Simulation summary

When ZnAl$_{2}$Se$_{2}$S$_{2}$ (space group Imma) is calculated with G0W0 from r2SCAN, the calculated difference between the direct and fundamental G0W0 band gaps without excitonic effects is 0.12 eV. We ran DFT-r2SCAN on the (021) facet of Mn-Rh-Sn compound MnRh$_{4}$Sn$_{6}$ (space group I$\bar{4}$2m) and found that its surface formation energy is 1.09 J/m2. We ran the RPA on formation and cohesion (on r2SCAN's orbitals) on antiperovskite Sc$_{3}$InN (space group Pm$\bar{3}$m) and found that its cohesive energy E$_{coh}$ from ACFDT-RPA is 4.97 eV/atom. We ran DFT-r2SCAN on O'3-NaNiO2 (space group C2/m) and found that its bulk modulus is 132 GPa. As measured, NaNiO2 (C2/m) has a bulk modulus of 119.6 GPa (monoclinic Jahn-Teller distorted layered, 290 K, high-pressure neutron powder diffraction). When Cd2SiTe4 (space group I-42m) is calculated with r2SCAN+rVV10, the bulk modulus is 28 GPa. When Nb4GaC2 (space group Cmcm) is calculated with DFT-r2SCAN, the magnetization M is 0.00 μ_B/atom. We ran r2SCAN+rVV10 on the (10-14) surface of Bi4GeTe7 (space group P-3m1) and found that its surface formation energy is 0.41 J/m2. We ran DFT-HSE06 on Rb$_{3}$BP$_{2}$ (space group C2/c) and found that its calculated band gap is 2.34 eV. We ran DFT-HSE06 on the Sr-Mg-Bi compound SrMg$_{5}$Bi$_{4}$ (space group P$\bar{3}$m1) and found that its calculated minimum direct band gap is 0.67 eV. We ran DFT-r2SCAN on titanium germanide (Ti$_{5}$Ge$_{4}$) (space group Pnma) and found that its modulus of rigidity is 86.3 GPa and its elastic modulus is 214 GPa. We ran DFT-HSE06 on Ca2P2S6 (space group P21/c) and found that its calculated band gap is 4.19 eV. When barium molybdenum oxide (Ba$_{3}$Mo$_{2}$O$_{8}$) (space group C2/c) is calculated with DFT-r2SCAN, the formation enthalpy is -2.67 eV/atom. We ran r2SCAN+U on GeVO4 (space group I41md) and found that its modulus of rigidity is 142 GPa and its elastic modulus is 360 GPa. We ran DFT-HSE06 on Ca$_{4}$H$_{6}$O (space group P6$_{3}$mc) and found that its calculated band gap is 4.21 eV. We ran DFT-r2SCAN on praseodymium rhenium nitride (Pr$_{3}$Re$_{2}$N$_{6}$) (space group I4/mmm) (remark: 4f levels left out) and found that its calculated band gap is 0.00 eV. We ran DFT-HSE06 on CrCl$_{2}$F (space group C2/m) and found that its calculated band gap is 3.91 eV.